First-principles data

We ran HSE06 on bromine substituting for selenium (8-fold site) in CmSe2 [P4/nmm, #129] (1 in 16) and found that its largest spin moment on one atom is 6.830 μB. When Pt substituting for Ni in Rh2NiSn [Fm-3m] (1 in 8) is calculated with r2SCAN, the largest spin moment on one atom is 1.026 μB. We ran rVV10+SOC on Ag2RuBr6 (silver ruthenium bromide) [R-3, #148] and found that its largest spin moment on one atom is 1.080 μB and its largest orbital moment on one atom, in size is 0.183 μB. When GdNbO4 (gadolinium niobium oxide) [P2/c, #13] is calculated with HSE06, the largest spin moment on one atom is 6.843 μB. We ran AM05+U+SOC on LiCaUF8 [I-4] (remark: doubtful) and found that its largest spin moment on one atom is 0.358 μB and its largest orbital moment on one atom, in size is 0.392 μB. When the (11-20) surface plane of AuCoO2 (gold cobalt oxide) [R-3m, #166] (12.9 Å film) is calculated with r²SCAN+rVV10, the largest spin moment on one atom is 2.627 μB. When Sr substituting for Mg in Ba2MgIrO6 [Fm-3m] (1 in 4) is calculated with HSE06 (remark: not the ground state), the largest spin moment on one atom is 1.651 μB. We ran EV93 on zirconium substituting for barium (4-fold site) in palmierite-type Ba3Nb2O8 (1 in 6) and found that its largest spin moment on one atom is 0.824 μB. We ran LDA on the (11-20) surface of Ba2PtNi [R3m] (4.3 Å film) (remark: doubtful: the smearing may have much effect on the result) and found that its largest spin moment on one atom is 0.000 μB. When a (110)-oriented B2 ScCo surface (6.5 Å film) is calculated with PBEsol, the largest spin moment on one atom is 0.045 μB. When a two-dimensional (2D) nanosheet of GeTiTe3 [R-3, #148] (1 layer) is calculated with HSE06+D3(BJ), the largest spin moment on one atom is 0.969 μB. When mcbirneyite (Cu3V2O8) is calculated with r²SCAN+rVV10, the largest spin moment on one atom is 0.689 μB. When Si31Cl [R3m] is calculated with PBEsol (remark: doubtful), the largest spin moment on one atom is 0.025 μB. When Cs2SrMnBr6 (cesium strontium manganese bromide) [P-3m1, #164] is calculated with PBEsol, the largest spin moment on one atom is 4.475 μB. We ran r2SCAN on the (100) surface plane of VCo3Ni4 intermetallic [I4/mmm, #139] (5.2 Å film) (remark: doubtful) and found that its largest spin moment on one atom is 2.143 μB. We ran r2SCAN on CsFe2S3 (cesium iron sulfide) [C2/m, #12] and found that its largest spin moment on one atom is 2.779 μB. We ran HSE06 on Mg2MnBr6 [P-31m] and found that its largest spin moment on one atom is 4.559 μB. We ran r²SCAN+rVV10 on Cs2MnSe2 (cesium manganese selenide) [Ibam, #72] (remark: not the ground state) and found that its largest spin moment on one atom is 4.449 μB. When the (110) surface plane of Hf2ZrCo3 intermetallic [P4/mmm, #123] (8.8 Å film) is calculated with PBEsol (remark: doubtful), the largest spin moment on one atom is 0.295 μB. When the neutral hafnium self-interstitial in Li2CaHfF8 (lithium calcium hafnium fluoride) [I-4, #82] (24-atom cell) is calculated with vdW-DF (remark: doubtful: differences from other cells or methods may come from unequal k-meshes, smearings or other settings), the largest spin moment on one atom is 0.699 μB. When elpasolite Rb2NaTiF6 is calculated with HSE06, the largest spin moment on one atom is 0.902 μB. When the (10-11) surface plane of MgCoO3 (magnesium cobalt oxide) [R-3, #148] (8.1 Å film) is calculated with PBEsol, the largest spin moment on one atom is 1.867 μB. When Sr substituting for Ti in rutile TiO2 [P42/mnm] (1 in 16) is calculated with EV93, the largest spin moment on one atom is 0.003 μB. We ran r²SCAN+D3(BJ) on a two-dimensional (2D) nanosheet of VSe2 (vanadium selenide) [Cmce, #64] (1 layer) and found that its largest spin moment on one atom is 1.113 μB. We ran r²SCAN+D3(BJ) on a neutral vacant rubidium site in RbLiCl2 (rubidium lithium chloride) [Cmcm, #63] (48-atom cell) and found that its largest spin moment on one atom is 0.101 μB. We ran HSE06 on a neutral As vacancy in CsAsH2 [Cm] (48-atom cell) and found that its largest spin moment on one atom is 0.016 μB. We ran PBEsol+SOC on the (111) surface plane of Cs2UBr6 (cesium uranium bromide) [Fm-3m, #225] (19.1 Å film) and found that its largest spin moment on one atom is 1.644 μB and its largest orbital moment on one atom, in size is 3.055 μB. We ran r²SCAN+rVV10 on Y6CoI10 (yttrium cobalt iodide) [P-1, #2] and found that its largest spin moment on one atom is 0.489 μB. We ran HSE06 on H substituting for O (next to 2 Sc and 1 Ta) in wolframite-type ScTaO4 [P2/c] (1 in 16) (remark: doubtful: two programs disagree under PBEsol) and found that its largest spin moment on one atom is 0.393 μB. When the (001) surface of CoTeO3 [Pnma] (7.9 Å film) is calculated with r2SCAN (remark: not the ground state), the largest spin moment on one atom is 2.623 μB. When HfVBr6 [P-31m] is calculated with LDA (remark: doubtful: the moment doesn't fit the electron count, so bands are partly filled on this k-mesh), the largest spin moment on one atom is 2.312 μB. In the lab, LiMnO2 (Pmmn) shows an ordered moment of 3.69 μB (for Mn, at 11 K, by neutron diffraction, on a powder). When LiMnO2 (lithium manganese oxide) [Fddd, #70] is calculated with WC, the largest spin moment on one atom is 3.493 μB.